Simulation summary

With rVV10, we obtain for V₂WTaS₈ in P3m1 a volume of 18.7 Å³ per atom. With HSE, we obtain for Ag₃Pt₂Sc₂Hf in Amm2 a volume of 19.1 Å³ per atom. Calculations on Al₂In₆Sb₃As₅ in R3m with r²SCAN yield a volume of 29.5 Å³ per atom. Calculations on BiLi in P6₃/mmc with SevenNet-l3i5 (machine-learned potential) yield a volume of 22.5 Å³ per atom. Calculations on alpha-PbO2-type stannic oxide in Pbcn (-1.5% (100) biaxial strain) with rigid-ion Morse (force field) yield a volume of 11.7 Å³ per atom. In the lab, unstrained SnO2 (P42/mnm) shows a volume of 11.92 Å³/atom (diffraction). Calculations on Sn₃Cl₈ in P2₁/c with rVV10 yield a volume of 27.4 Å³ per atom. Calculations on Hg2Ge2PAs3 in C2 (+0.5% biaxial strain in the (001) plane) with GGA-PBEsol yield a volume of 24.6 Å³ per atom. Calculations on CuZn₇O₈ in P4/mmm with HSE yield a volume of 9.7 Å³ per atom.